Calculated properties

According to PBEsol, NaHf2Cl6 (P-31m) has a cell volume per atom of 24 Å³ per atom. At the rMS-RPBEl level, TiC (P63/mmc) (pressure: 8 GPa) shows a cell volume per atom of 11 Å³ per atom. As measured, TiC (Fm-3m) at ambient pressure has a volume of 10.13 Å³/atom (diffraction). At the r²SCAN level, rock-salt HfN shows a density of states within about 0.2 eV of the Fermi energy of 0.294 states/eV per atom, a mean Fermi speed of 11.25 10⁵ m/s, a Voigt–Reuss–Hill shear modulus of 173.8 GPa, an E_VRH of 433.0 GPa, a ν (Hill average) of 0.246 and a polycrystalline longitudinal sound velocity of 6.112 km/s. As measured, HfN (Fm-3m) has a shear modulus of 202 GPa (cubic), a Young's modulus of 464 GPa (NaCl type) and a Poisson's ratio of 0.25 (cubic). According to PBEsol, Ni7PtSn8 (P-3m1) has a cell volume per atom of 17 Å³ per atom. At the SevenNet-l3i5 (machine-learned potential) level, CdZn2Se2Te (P3m1) shows a cell volume per atom of 28 Å³ per atom. At the BEEF-vdW level, cubic double perovskite ScPb2TaO6 (remark: doubtful) shows a hole effective mass (harmonic mean over directions) of 1.747 m_0. According to MS-B86bl, Ni3Co (P63/mmc) (remark: doubtful: the cells may be in different spin or electronic states, so their differences needn't come from the stated change) has a net magnetic moment μ of 1.0 μB/atom. Measurements on Ni3Co (Fm-3m) find a saturation moment per atom of 0.9 μB (extrapolated to 0 K and infinite field, magnetic induction). At the HSE06 level, MoNi3 (Pmmm) (remark: without LO-TO splitting) shows a highest-frequency Γ mode without LO–TO splitting of 284 cm-1. According to PBEsol, AgIn3P2Te2 (P-4m2) has a unit cell dimension a of 4.297 angstrom, a cell parameter along the c axis of 12.49 angstrom, a density of 5.541 g/cm³ and an average nearest-neighbor distance of 2.623 angstrom. At the PBEsol level, SrAu2SnSe4 (I222) (pressure: 4 GPa) shows a cell volume per atom of 24 Å³ per atom. According to LDA, Nb2MoWSe8 (Pm) (+2% biaxial strain parallel to (001), zero out-of-plane strain) (remark: doubtful: the cells may differ in a second way, such as a distortion that only some of them made, so their differences needn't come from the stated change) has a density of states within about 0.4 eV of the Fermi energy of 0.423 states/eV per atom. According to MACE-MPA-0 (machine-learned potential), RbIn2TiCl6 (R3) ((0001)-plane biaxial strain: +0.75%) has a cell volume per atom of 33 Å³ per atom. At the vdW-DF3-opt1 level, MgMo5Se8 (F-43m) shows a cell volume per atom of 21 Å³ per atom. According to HSE06, Mg3CdHf4Co6 (Pm) has an enthalpy of formation of 0.2 eV per atom. According to PET-OMat-S (machine-learned potential), LaLiCu2Ni2 (P-3m1) (remark: without LO-TO splitting) has a highest-frequency Γ mode without LO–TO splitting of 404 cm-1. At the HSE06 level, CoCr2SnO6 (R3) shows a calculated electronic band gap of 3.8 eV. At the PBEsol level, B2PAs (R3m) ((10-10)-plane biaxial strain: +1.2%) (remark: without LO-TO splitting) shows a highest-frequency Γ mode without LO–TO splitting of 751 cm-1. According to rVV10, C6H8Cl6Cu2N4 (P-1) (-2.4% biaxial strain parallel to (001), zero out-of-plane strain) (remark: not the ground state) has a net magnetic moment μ of 0.1 μB/atom. At the PBEsol+SOC level, ordered Sn0.125Ge0.625Si0.25 (Pmm2) shows a density of states within about 0.2 eV of the Fermi energy of 0.020 states/eV per atom. According to LDA, alpha-ruthenocene (C10H10Ru) (+4.5% shear deformation between [100] and [001]) has a calculated lowest direct band-gap energy E_dir of 3.346 eV. According to PET-OMat-S (machine-learned potential), Ba2CoAgN2 (Pmmm) has a Debye temperature from elastic constants of 266.6 K. According to HSE06+D3(BJ), InSb5Te9 (P3m1) has a calculated lowest direct band-gap energy E_dir of 0.497 eV. According to r²SCAN, CsLiFeS2 (Cmme) (spins up-up-down) has a net magnetic moment μ of 0.3 μB/atom. At the PET-MAD-S 1.6 (machine-learned potential) level, LaIrPd (Imma) shows a compression modulus of 127 GPa. According to LDA, Pb4CdSe3Te2 (R-3m) has an electron effective mass of 0.16 m_0. At the PET-MAD-S 1.6 (machine-learned potential) level, MgTiN2 (I41/amd) shows a cell volume per atom of 10 Å³ per atom. According to MN15, ordered Cd0.75Hg0.25S (R3m) ((11-20)-plane biaxial strain: +3%) (remark: doubtful: the result may have an error that comes from the set-up or the analysis) has a photon energy at which the absorption coefficient reaches 10 μm⁻¹ of 3.217 eV. According to PBEsol, V2C (P-3m1) has a cell volume per atom of 11 Å³ per atom. In experiments on V2C (Pbcn), the volume is 10.99 Å³/atom (diffraction). According to HSE06, rhombohedral perovskite LaGaO3 (pressure: 4.5 GPa) has a calculated electronic band gap of 5.8 eV. As measured, LaGaO3 (orthorhombic perovskite, Pnma) at ambient pressure has a band gap of 4.4 eV. At the r²SCAN level, YSc2S3 (P-3m1) shows a calculated electronic band gap of 0.0 eV. According to rVV10, C6H4BCl3N2Se (C2/m) (pressure: 1.5 GPa) has an electron effective mass of 2.38 m_0. At the HSE06 level, TaNO (C2/m) ((100)-plane biaxial strain: +0.8%) shows a cell volume per atom of 13 Å³ per atom. Experiment gives unstrained TaNO (C2/m) a volume of 13.51 Å³/atom (diffraction).